Volume: theory against experiment

DyZn3 (Pnma). Calculations give 17.86 Å³/atom with r2SCAN meta-GGA. Experiment gives 18.53 Å³/atom (diffraction).

C3H6N6O5 (P21/c). Calculations give 10.47 Å³/atom with MACE-MPA-0+D3(BJ) (machine-learned potential), 9.57 Å³/atom with rVV10 and 9.445 Å³/atom with r²SCAN+D3(BJ). In the lab it is 9.64 Å³/atom (173 K, diffraction).

BaZnCl4 (Pbcn). Calculations give 29.16 Å³/atom with HSE06 hybrid DFT, 27.65 Å³/atom with DFT (PBEsol) and 28.68 Å³/atom with r2SCAN meta-GGA. In the lab it is 28.37 Å³/atom (diffraction).

YMo3B7 (Pnma). Calculations give 9.97 Å³/atom with r2SCAN meta-GGA. Measurements give 9.98 Å³/atom (diffraction).

C16H6N4O4 (P21). Calculations give 10.4 Å³/atom with r²SCAN+rVV10, 10.39 Å³/atom with PET-OMAD-S+D3(BJ) (machine-learned potential) and 10.56 Å³/atom with rVV10. Experiment gives 10.83 Å³/atom (100 K, diffraction).

L21 Cu2TiAl. Calculations give 13.73 Å³/atom with DFT (PBE), 13.37 Å³/atom with r2SCAN meta-GGA and 13.93 Å³/atom with GAM. In the lab it is 13.66 Å³/atom (diffraction).

KMgPO4·H2O (Pmn21). Calculations give 10.9 Å³/atom with r2SCAN meta-GGA, 10.7 Å³/atom with r²SCAN+rVV10 and 10.89 Å³/atom with the RPA on the volume (on r²SCAN's orbitals). Measurements give 10.95 Å³/atom (224 K, diffraction).

AgCu4(AsO4)3 (C2/c). Calculations give 12.14 Å³/atom with r2SCAN meta-GGA and 12.12 Å³/atom with r²SCAN+U. Experiment gives 12.17 Å³/atom (diffraction).